Formula & Space group & System & experimental value & Functional & Remark & Result \\
\hline
rhombohedral Ni4Ti3 & R-3 & - & - & LDA & - & DOS near EF (about ±0.4 eV) 0.952 states/eV per atom \\
NaCl-type indium monophosphide & - & - & - & PBEsol & - & DOS near EF (about ±0.2 eV) 0.556 states/eV per atom \\
wurtzite-derived zinc silicon nitride & - & at 5 gigapascals & - & LAK & - & theoretical electronic band gap 4.51 eV \\
antiperovskite ZnFe3C & - & - & - & PBE+D2 & doubtful: it includes the strain energy of another functional's geometry & formation energy per atom -0.02 eV atom⁻¹ \\
orthorhombic Sn2SrCaSe6 & Imm2 & - & - & AM05 & - & formation energy per atom -0.91 eV atom⁻¹ \\
hexagonal La2O2S & P-3m1 & +1.5% biaxial strain in the (0001) plane & - & RPBE & - & energy relative to the unstrained structure 4.179 meV atom⁻¹; mean in-plane stress σ∥ (positive = tensile) 2.134 GPa \\
monoclinic SnHfSi2O8 & Pm & (001) biaxial strain, ε = +2% & - & CHGNet 0.3.0+D3(BJ) (machine-learned potential) & - & atomic volume 10.2 A^3/atom \\
α-alane (aluminium hydride) & - & (0001) biaxial strain, ε = -1.6% & - & PBEsol & - & hole effective mass mh* harmonically averaged over directions 1.441 m_e; energy relative to the unstrained structure 1.413 meV atom⁻¹; mean in-plane stress σ∥ (positive = tensile) -1.325 GPa \\
orthorhombic W3NbTe8 & Pmm2 & - & - & LDA & doubtful & DOS near EF (about ±0.4 eV) 0.314 states/eV per atom \\
monoclinic ZnBeSTe & Cm & (001) biaxial strain, ε = -0.8% & - & MACE-MPA-0 (machine-learned potential) & - & energy relative to the unstrained structure 0.778 meV atom⁻¹; mean in-plane stress σ∥ (positive = tensile) -0.743 GPa \\
hexagonal tungstic oxide & P6/mmm & - & WO3 (P21/c): bulk modulus = 27 GPa & BLYP & - & K0 171 GPa \\
diamond (carbon) & - & (001) biaxial strain, ε∥ = +1%, ε⊥ = 0 & unstrained C (diamond, Fd-3m): highest zone-centre phonon = 1332 cm⁻¹ (single crystal, Raman) & PBE & without LO-TO splitting & highest-frequency Γ mode without LO–TO splitting 1271 cm-1 \\
trigonal HfIn2MgO6 & P-3m1 & uniaxial strain ∥ [11-20]: +0.75% & - & r2SCAN & - & atomic volume 12.7 A^3/atom \\
rutile-type silicon(IV) oxide & - & [100]–[001] shear strain: +1.2% & - & BKS (force field) & - & energy relative to the unstrained structure 0.943 meV atom⁻¹; τ_shear 3.305 GPa \\
monoclinic TaRuTe4 & P2/m & - & - & LAK & - & theoretical electronic band gap 0.00 eV \\
Na2BaV2O7 & Cmcm & - & - & r2SCAN & - & largest local magnetic moment (spin contribution) 0.000 Bohr magnetons \\
Li2O & Fm-3m & -2% biaxial strain in the (111) plane & unstrained Li2O (Fm-3m): volume = 8.23 Å³/atom (diffraction) & rigid-ion Morse (force field) & - & atomic volume 8.0 A^3/atom \\
ZnSnSe2 & - & ultrathin sheet & - & r2SCAN & - & theoretical minimum direct band gap 1.686 eV \\
rhombohedral ordered Ga0.2Al0.8Sb & R3m & (0001) biaxial strain, ε = +1.5% & - & PBE & doubtful: the gap is so narrow that the bands may be inverted & hole effective mass mh* harmonically averaged over directions 0.088 m_e \\
orthorhombic BiZr3N & Cmcm & - & - & PBEsol & - & theoretical electronic band gap 0.00 eV \\
monoclinic Nb4Hf3C3N4 & Cm & +1% [010] uniaxial strain, lateral dimensions fixed & - & r2SCAN & - & average nearest-neighbour interatomic distance 2.212 Å; minimum first-shell coordination distance d_min of N 2.176 Å; largest N–ligand distance in the first coordination shell 2.370 Å \\
monoclinic MnCaSSe & Cm & uniaxial strain ∥ [100]: +1.6% & - & PET-OMat-S (machine-learned potential) & - & energy relative to the unstrained structure 1.167 meV atom⁻¹; stress along the uniaxial loading direction (positive for tension) 1.008 GPa \\
InBr & Cmcm & - & smallest direct gap = 2.33 eV (2 K, polarised reflection) & HSE06@PBE & - & theoretical minimum direct band gap 1.909 eV \\
hexagonal AlBaPO3F2 & P-62c & - & - & SevenNet-l3i5 (machine-learned potential) & doubtful: it relaxed to a cell whose proportions differ from the given one's by over 8% & lowest q = 0 optical phonon frequency ν_opt (minus sign if imaginary) -525.7 cm-1 \\